CSi7 (space group P1) (under -0.75% of biaxial strain in the (001) plane (on the ordered crystal's own axes)) was studied in GGA-PBEsol, where its density of states within about 0.4 eV of the Fermi level equals 0.092 states/eV per atom.
ordered Ta$_{0.25}$Nb$_{0.75}$N (space group Imm2, No. 44) was studied in r²SCAN, where its density of states within about 0.4 eV of the Fermi level equals 0.172 states/eV per atom.
Within GGA-PBEsol, a neutral germanium interstitial in ordered Si$_{0.5}$Ge$_{0.5}$ (space group P3m1, No. 156) (32-atom cell) is found to have a largest shift of a host atom of 0.215 Å.
In the lab, TiO2 (P42/mnm) shows a volume of 10.41 Å³/atom (diffraction). Within GGA-PBE, α-PbO2-type TiO$_2$ is found to have a volume of 10 Å³ per atom.
Within GGA-PBE, Be (space group P6$_3$/mmc, No. 194) is found to have a density of states within about 0.4 eV of the Fermi level of 0.066 states/eV per atom.
Within PET-OMat-S (machine-learned potential), CuBiOTe (space group P4/nmm, No. 129) is found to have a volume of 20 Å³ per atom.
Within r²SCAN, ordered MgSn$_{0.75}$Si$_{0.25}$N$_2$ (space group P3m1, No. 156) (remark: doubtful: the gap is so narrow that the bands may be inverted) is found to have a mean electron effective mass of 0.12 electron masses.
Within GGA-PBEsol, BeVMn (space group Ama2, No. 40) is found to have a formation energy of -0.2 eV per atom.
Within GGA-PBEsol, a chlorine dopant on a sulfur site (site 4 of 4) in CdZn$_2$S$_3$ (space group R3, No. 146) (1 in 12) (remark: doubtful: it includes the strain energy of another functional's geometry) is found to have a substitution energy of 1.5 eV.
a rock-salt GdS(110) slab (3.9 Å film) was studied in GGA-PBEsol (remark: not the ground state; doubtful), where its density of states within about 0.2 eV of the Fermi level equals 2.276 states/eV per atom and its spin polarisation near the Fermi level equals -32.63 %.
Within GGA-PBE, a neutral vacancy on the germanium sublattice (site 1 of 2) in ordered Ge$_{1.5}$Si$_{1.5}$N$_4$ (space group C2, No. 5) (28-atom cell, from the pure elements) is found to have a formation energy of 7.7 eV.
a tetragonal GeS$_2$(110) slab (space group I$\bar{4}$2d, No. 122) (7.9 Å film) was studied in PBEsol+D3(BJ), where its electron affinity equals 4.7 eV.
A two-dimensional (2D) nanosheet of Ge$_2$Bi$_2$Se$_5$ (space group P$\bar{3}$m1, No. 164) (1 layer) was studied in DFT-LDA (remark: doubtful: it includes the strain energy of another functional's geometry), where its formation energy equals -0.3 eV per atom.
Within PET-OMat-S+D3(BJ) (machine-learned potential), a two-dimensional (2D) nanosheet of BiSb$_3$SeTe$_5$ (space group Cm, No. 8) (1 layer) is found to have a formation energy of -0.1 eV per atom.
Within DFT-LDA, Ti$_3$NiSi$_4$ (space group Pm, No. 6) (remark: doubtful: the average over energy may be far from the value at the Fermi level itself, and can even change the other way) is found to have a density of states within about 0.4 eV of the Fermi level of 0.528 states/eV per atom.
Within MACE-MPA-0 (machine-learned potential), an InAlO$_3$(11$\bar{2}$0) slab (space group R3m, No. 160) (8.2 Å film) is found to have a surface energy of 1.1 J/m².